Calculated properties

formula; space group; system; functional; remark; result; experiment
zinc-blende GaN; F-43m; neutral H interstitial, 32-atom cell; GGA-PBEsol; -; "calculated largest energy gap near the Fermi level 1.666 eV; calculated HOMO-LUMO gap 0.000 eV"; undoped GaN (zincblende, F-43m): band gap = 3.23 eV (298 K)
Sc3In2N5; C2/m; Ti substituting for Sc (site 1 of 2), 1 in 9; revTPSS; -; "calculated largest energy gap near the Fermi level 1.262 eV; calculated HOMO-LUMO gap 0.000 eV"; -
InAl₃O₆; #146; substitutional Cd on the In site (Cd_In), 1/4 substitution; vdW-DF-C09; doubtful: it includes the strain energy of another functional's geometry; substitutional energy 2.66 eV; -
Sn₃GeO₈; #12; -; MACE-MPA-0 (machine-learned potential); -; volume per atom 11.8 Å3/atom; -
Ti₃GeO₈; #10; neutral vacant O site (Va_O) (site 4 of 4), supercell of 48 atoms; GGA-PBE; -; "average displacement of first-nearest-neighbor atoms away from the defect site 0.270 angstrom; greatest distance moved by any host atom 0.272 angstrom"; -
ScAl₅N₆; #12; -; rev-vdW-DF2; -; calculated E_g^dir 3.230 eV; -
MgTe; F-43m; -; GGA-PBE; -; "mean high-frequency relative permittivity 5.495; static refractive index n(0) averaged over directions 2.344; birefringence Δn (n_e − n_o) 0.000"; -
AlGa₂N₃; #44; neutral vacant N site (Va_N) (next to 1 Al and 3 Ga), supercell of 30 atoms; PBEsol+D3; -; "net magnetic moment of the simulation cell (spin only) 0.998 μB; max. atomic spin moment m_s 0.237 μB"; -
InGaAlN3; P3m1; neutral In vacancy (site 2 of 2), 36-atom cell; LDA; doubtful: the moment doesn't fit the electron count, so bands are partly filled on this k-mesh; "net magnetic moment of the simulation cell (spin only) 2.066 μB; max. atomic spin moment m_s 0.741 μB"; -
hP12-WB₂; #194; substitutional Ta on the W site (Ta_W), 8.33% Ta substitution; r²SCAN; doubtful: the average over energy may be far from the value at the Fermi level itself, and can even change the other way; density of states within about 0.4 eV of the Fermi energy 0.268 states/eV per atom; -
SnBi; Cmce; -; GGA-PBEsol; -; E_f 0.00 eV/atom; -
Sc₂Ga₂SiO₈; #12; neutral interstitial Li (Liᵢ), pure-element reservoirs, 39-atom supercell; SevenNet-l3i5+D3(BJ) (machine-learned potential); -; formation energy -1.87 eV; -
scheelite-type SrMoO₄ (001) surface; #88; slab thickness = 12.2 Å; HSE06@PBE; -; electron affinity χ 2.92 eV; -
SrRuO₃; #63; neutral vacant O site (Va_O) (5-fold site), pure-element reservoirs, 30-atom supercell; LDA; -; formation energy 4.22 eV; -
CaPd₂Ge₂; #139; -; GGA-PBE; -; "unit-cell parameter a 4.351 angstrom; cell length c 10.19 angstrom; theoretical density 6.852 g/cc; mean nearest-neighbour distance 2.686 angstrom; minimum distance between any two atoms 2.525 angstrom"; a = 4.322, c = 9.967 Å (ThCr2Si2-type tetragonal, 300 K, powder XRD)
GeSi3; R3m; -; PBE0; -; "calculated largest energy gap near the Fermi level 1.915 eV; calculated HOMO-LUMO gap 1.915 eV"; -
As₄P₃I₃; #8; free-standing 2D crystal, number of layers: 1; PBE+D3(BJ); -; "mean nearest-neighbour distance 2.550 angstrom; separation of the outermost nuclei along the surface normal 6.058 angstrom; unit-cell parameter a 3.776 angstrom; unit-cell parameter b 8.646 angstrom"; -
Al₃As₂Sb (112̄0) surface; #156; slab thickness = 4.1 Å; PET-OMat-S (machine-learned potential); -; γ_surf 0.49 J m⁻²; -
TiSiO₄ (010) surface; #65; slab thickness = 9.6 Å; GGA-PBE; -; γ_surf 1.07 J m⁻²; -
rutile GeO₂ (101) surface; -; slab thickness = 7.3 Å; PBEsol+D3(BJ); doubtful: it includes the strain energy of another functional's geometry; γ_surf 2.15 J m⁻²; -
LiMg2Pt; Fm-3m; (110) surface, 4.5 Å film; GGA-PBE; -; density of states within about 0.2 eV of the Fermi energy 0.546 states/eV per atom; -
FeCo2Ni3; P4mm; (110) surface, 3.5 Å film; GGA-PBEsol; -; magnetic moment 1.45 μ_B/atom; -
ZrPI; -; neutral vacant Zr site (Va_Zr) in a sheet, supercell of 36 atoms; r2SCAN+rVV10; doubtful; E_vac − E_VBM 5.51 eV; -
GaVC2; R3m; Nb substituting for V, 1 in 7; GGA-PBEsol; -; "avg. dopant–NN distance (4 neighbors) 2.046 angstrom; relative change in volume per atom 1.473 %"; -